1. Al3Ta3N8 [P-6, hexagonal], at a pressure of 15 GPa: LDA me* 0.77 mₑ
2. ordered Sn0.5Ge0.5S0.5Te0.5 [R3m, rhombohedral], strained +1.12% in shear between [1-100] and [0001]: rev-vdW-DF2 me* 0.22 mₑ
3. LiNO3 [R-3c, rhombohedral]: PBE (remark: doubtful) me* 5.07 mₑ
4. PbGeSSe [Pmc21], -0.5% biaxial strain in the (010) plane: LDA (remark: doubtful) me* 0.21 mₑ
5. InGa5N6 [R3, rhombohedral], (11-20) plane strained biaxially by -0.8%: rev-vdW-DF2 me* 0.12 mₑ
6. hexagonal diamond Si, +1.6% strain applied along the [0001] axis: PBEsol me* 0.27 mₑ [expt.: unstrained Si (Fd-3m): electron mass = 0.26 mₑ (a conductivity mass)]
7. cubic perovskite MgTiO3: PBEsol me* 0.31 mₑ
8. TiWO5 [I4mm, tetragonal]: PBEsol (remark: doubtful) me* 0.37 mₑ